First-principles data

Formula & Space group & Case & measured & Theory & Remark & Result \\
\hline
SnSi7 & P-43m & -0.5% biaxial strain in the (001) plane & - & GFN1-xTB (tight binding) & without LO-TO splitting & ω$_{max}$(Γ) 444 1/cm \\
BCuGaTe$_{4}$ & I$\bar{4}$ & - & - & AM05 & without LO-TO splitting & ω$_{max}$(Γ) 550 1/cm \\
wurtzite indium antimonide & P6$_{3}$mc & - & InSb (F-43m): density = 5.775 g/cm³ (298 K); InSb (P63mc): a = 4.571, c = 7.522 Å (nanostructure, X-ray diffraction) & r2SCAN meta-GGA & - & cell parameter a 4.624 Å; unit-cell parameter c 7.611 Å; mass density 5.574 g cm⁻³; mean nearest-neighbour (NN) spacing 2.837 Å; minimum first-shell distance around Sb 2.837 Å; longest Sb–neighbour distance in the first coordination sphere 2.847 Å \\
L10 AuCu & P4/mmm & +2% biaxial strain in the (001) plane, other dimensions held & - & EAM (force field) & doubtful: it relaxed to a cell whose proportions differ from the given one's by over 8% & softest optical mode frequency at q = 0 (negative if unstable) 131.3 1/cm \\
Ga$_{2}$O$_{5}$Si & Pnma & - & - & PBE+D4 & - & hole eff. mass (directional harmonic avg.) 3.619 m₀ \\
CoFeNi$_{2}$ & P4mm & +2% uniaxial strain along [001] & - & DFT (PBE) & - & average transverse strain -0.662 % \\
beta-nickel monoaluminide & - & +1.5% biaxial strain in the (001) plane & - & MACE-MPA-0 (machine-learned potential) & - & strain energy 2.713 meV/atom; average in-plane normal stress (+ tensile, − compressive) 2.432 GPa \\
Be$_{4}$CdSe$_{5}$ & I$\bar{4}$m2 & - & - & DFT (PBEsol) & - & mass density 4.783 g cm⁻³; mean nearest-neighbour (NN) spacing 2.273 Å; cell parameter a 3.721 Å; unit-cell parameter c 27.24 Å; average distance from the Be site to its 4 nearest neighbors 2.242 Å \\
cubic cesium germanium triiodide & Pm$\bar{3}$m & - & - & r2SCAN meta-GGA & - & formation energy per atom -1.0 eV atom⁻¹ \\
InGa3Al2N6 & P-4m2 & +3% biaxial strain in the (001) plane & - & DFT (PBE) & - & out-of-plane strain normal to (001) -3.467 % \\
LiBaGaP2 & I-4m2 & - & - & DFT (PBEsol) & - & hole eff. mass (directional harmonic avg.) 0.254 m₀ \\
Sc4InN5 & Immm & - & - & DFT (PBE) & - & V/N 12 A^3/atom \\
Cu$_{3}$Ni$_{3}$Sn$_{2}$ & Pmm2 & at 6 GPa & - & SCAN & - & density of electronic states g(E) within roughly 0.2 eV on either side of the Fermi level 0.496 states/eV per atom \\
Sr3HfZr2O9 & P4/mmm & - & - & DFT (PBEsol) & - & electron effective mass m* 0.49 m₀ \\
Co$_{3}$GaMn$_{3}$Pb & P4mm & - & - & SevenNet-l3i5 (machine-learned potential) & - & formation energy per atom 0.2 eV atom⁻¹ \\
4H-silicon carbide & P6$_{3}$mc & +3% biaxial strain in the (0001) plane & unstrained SiC (R3m): volume = 10.33 Å³/atom (diffraction) & DFT (PBEsol) & - & V/N 11 A^3/atom \\